HSE06+D3(BJ) predicts that Mo3VSe8 (P-6m2) has a net magnetization of 0.1 μ_B/atom. DFT (PBEsol) gives a 2D form of SbTeCl (remark: doubtful) a valence band maximum below the vacuum level of 5.5 eV. MACE-MPA-0 (machine-learned potential) gives intermetallic LaZrPd6 (No. 123) a G_VRH of 60.22 GPa, a Young's modulus (Voigt–Reuss–Hill average) of 159.2 GPa, an elastic constant C11 of 231.0 GPa, an elastic constant C12 of 110.5 GPa, an elastic constant C13 of 110.0 GPa and an elastic constant C33 of 218.3 GPa. DFT (PBEsol) predicts that Lu2GaSi2 (lutetium gallium silicide) (No. 71) has an E_form of -0.7 eV per atom. DFT (r2SCAN) gives K3TeO3F3 (No. 146) (+3% biaxial strain in the (0001) plane, other dimensions held) an average in-plane normal stress (+ tensile, − compressive) of 2.587 GPa. DFT (r2SCAN) gives CuSiP2 (No. 122) (-1.2% uniaxial strain along [100]) a c-axis lattice parameter of 10.24 Å, a ρ of 3.606 g cm⁻³, a mean nearest-neighbour distance of 2.255 Å, a shortest bond length from Si to its first coordination sphere of 2.256 Å, a longest Si bond length in the first coordination shell of 2.260 Å and an average lateral strain of 0.579 %. rSCAN gives V6Zn2N (P4/mmm) a density of states within about 0.2 eV of the Fermi energy of 0.812 states/eV per atom. DFT (PBEsol) predicts that intermetallic FeCo3Au3 (No. 8) (+3% uniaxial strain along [100]) has a net magnetization of 1.1 μ_B/atom. DFT (r2SCAN) predicts that intermetallic AuIn2 (No. 62) (+2% biaxial strain in the (010) plane) has a longest In bond length in the first coordination shell of 3.683 Å and a perpendicular strain ε_⊥ along the (010) normal of -2.530 %. HSEsol gives MgZnSiAl2 (No. 107) (on the lattice of MgZnGaAl2) a density of states within about 0.2 eV of the Fermi energy of 0.347 states/eV per atom. RPA@PBEsol gives MgMnNi2N (magnesium manganese nickel nitride) (No. 123) (remark: doubtful: it includes the strain energy of another functional's geometry) an E_form of -0.1 eV per atom. DFT (PBEsol) gives MgCdSSe (No. 160) (-1.5% uniaxial strain along [0001]) a computed energy band gap of 1.2 eV. WC gives Ca4PdO6 (calcium palladium oxide) (No. 167) a computed energy band gap of 1.9 eV. hybrid DFT (HSE06) gives stannite-type CuMn2InSe4 a computed energy band gap of 1.9 eV. DFT (PBEsol) predicts that AuSn2Sb3 (Cc) has a cell volume per atom of 33 A^3/atom. As measured, SrPbO3 (Pnma) has a band gap of 1.76 eV (optical). HSEsol gives SrPbO3 (Imma) a computed energy band gap of 1.2 eV.